Simulation summary

With DFT-PBEsol, we obtain for rhombohedral Co2 La1 O6 Y1 (R32) a calculated energy band gap of 0.00 eV.

Calculations on a two-dimensional structure of monoclinic ordered Hf0.5Zr0.5SSe (Cm) (1L nanosheet) with PBE+D3(BJ) yield a calculated energy band gap of 0.61 eV.

Calculations on trigonal Ag1 Au2 (P-3m1) with DFT (LDA) yield a calculated energy band gap of 0.00 eV.

Calculations on a (100)-oriented surface of orthorhombic Al2 As1 In1 P2 (Imm2) (8.0 Å thick film) with PBE0@PBE yield a calculated energy band gap of 2.70 eV.

With HSE06@PBE, we obtain for the (11-20) surface of Zn2SSe (P3m1) (7.8 Å film) a calculated energy band gap of 3.50 eV.

Experiment gives bulk GeS0.5Se0.5 (alloy, Pnma) a band gap of 1.38 eV (polarised absorption and photoreflectance). With DFT (LDA), we obtain for a two-dimensional structure of monoclinic ordered GeS0.5Se0.5 (P2_1/m) (3-layer slab) a calculated energy band gap of 1.09 eV.

As measured, bulk SnO2 (phase not stated) has a band gap of 3.6 eV (bulk, approximate). With DFT-PBE, we obtain for the (110) surface of SnO2 (I-42d) (8.3 Å film) a calculated energy band gap of 1.55 eV.

As measured, bulk PtCoO2 (delafossite 3R, R-3m) has a band gap of 0 eV (metallic, no gap). With DFT-r2SCAN, we obtain for a (11-20)-oriented surface of PtCoO2 delafossite (7.0 Å thick film) a calculated energy band gap of 0.00 eV.

Calculations on a two-dimensional structure of monoclinic S2 Se4 Sn3 (Cm) (2-layer slab) with PBE+D3(BJ) yield a calculated energy band gap of 0.73 eV.

Calculations on tetragonal Pd2 Sb2 Y1 (P4/nmm) with DFT-PBE yield a calculated energy band gap of 0.00 eV.

Calculations on a two-dimensional structure of monoclinic Pt1 S3 Se3 Sn2 (Cm) (1L nanosheet) with HSEsol yield a calculated energy band gap of 1.61 eV.

Measurements on Ga2O3 (C2/m) find a band gap of 4.9 eV (direct). With HSE06@PBE, we obtain for β-Ga2O3 (C2/m) a calculated energy band gap of 3.66 eV.

With DFT-PBE, we obtain for a (001)-oriented surface of B1 tantalum carbide (4.4 Å thick film) a calculated energy band gap of 0.00 eV.

Calculations on Tl3SiF7 (P4/mbm) with HSE06@PBE yield a calculated energy band gap of 4.67 eV.

Calculations on a (001)-oriented surface of monoclinic Co1 Cu1 (P2/m) (22.3 Å thick film) with DFT-PBEsol yield a calculated energy band gap of 0.00 eV.

Experimentally, WSSe (P3m1) has an optical gap of 1.9 eV (film, 1 layer, 0 K, photoluminescence). Calculations on a two-dimensional structure of 2H-WSSe (3-layer slab) with DFT-HSE06 yield a calculated energy band gap of 0.82 eV.

Experiment gives bulk HgSe (F-43m) a band gap of 0.0 eV (zero-gap material). Calculations on a (110)-oriented surface of zinc-blende mercury selenide (F-43m) (11.1 Å thick film) with DFT-HSE06 yield a calculated energy band gap of 0.95 eV.

Calculations on a (110)-oriented surface of orthorhombic N3 Na1 Si2 (Cmc2_1) (14.3 Å thick film) with DFT (LDA) yield a calculated energy band gap of 3.19 eV.

With SCAN, we obtain for monoclinic ordered Cd0.5Hg0.5Se0.25Te0.75 (Cm) a calculated energy band gap of 0.00 eV.

Measurements on bulk Rh (Fm-3m) find a band gap of 0 eV (a metal, no gap). With vdW-DF-C09, we obtain for a (111)-oriented surface of rhodium (Rh) (8.8 Å thick film) a calculated energy band gap of 0.00 eV.

With DFT-PBEsol, we obtain for a (001)-oriented slab of silica (SiO2) (with a thickness of about 9 Å) a calculated energy band gap of 3.67 eV.

Calculations on the (001) surface of CoNiGeSi (P21/m) (5.9 Å film) with optB88-vdW yield a calculated energy band gap of 0.00 eV.

Calculations on monoclinic yttrium chloride (YCl3) (C2/m) with rVV10 yield a calculated energy band gap of 4.42 eV.

Calculations on orthorhombic Al1 As2 In2 Sb1 (Imm2) with DFT-HSE06 yield a calculated energy band gap of 0.77 eV.